DFT results

vacancy-ordered double perovskite cesium hexachlorotellurate(IV), biaxial ε∥ = -2%, (001) plane / HSE06@PBE / computed band gap 3.39 eV; vs expt.: unstrained Cs2TeCl6 (Fm-3m): optical gap = 3.15 eV (powder, 300 K, UV-vis absorption)
W₃VSe₆Te₂ in No. 156 / PBE+D3(BJ) / density 8.875 g/cm³ / mean distance to the nearest neighbour 2.557 Å / lattice constant a 3.339 Å / lattice constant c 25.80 Å / mean distance from the V site to its 6 nearest neighbours 2.492 Å
Ba2CaSn3O9 in Cmmm / DFT (PBEsol) / energy of formation -2.25 eV/atom
Cu3Ti-type Cu₃Sn, biaxial ε∥ = +1.2%, (001) plane / PBE+D3(BJ) / computed band gap 0.00 eV; vs expt.: unstrained Cu3Sn (Cmcm): band gap = 0 eV (metallic, no gap)
Ba₂PbSnO₆ in No. 123, -1% uniaxial strain parallel to [110] / PET-OMAD-S (machine-learned potential) / energy relative to the unstrained cell 1.040 meV/atom / uniaxial stress, positive in tension -2.272 GPa
In₃As₂Sb in No. 8 / r2SCAN meta-GGA (remark: doubtful: it includes the strain energy of another functional's geometry) / energy relative to the Cm order with 50% unlike pairs 5.719 meV/atom
ordered Mg₀.₅Hg₀.₅Se₀.₅Te₀.₅ in No. 160, -1.5% uniaxial strain parallel to [11̄00] / r2SCAN meta-GGA / volume 30.8 Å³/atom
Ba3O2Se in I4/mmm / RPBE+D3 / computed band gap 1.80 eV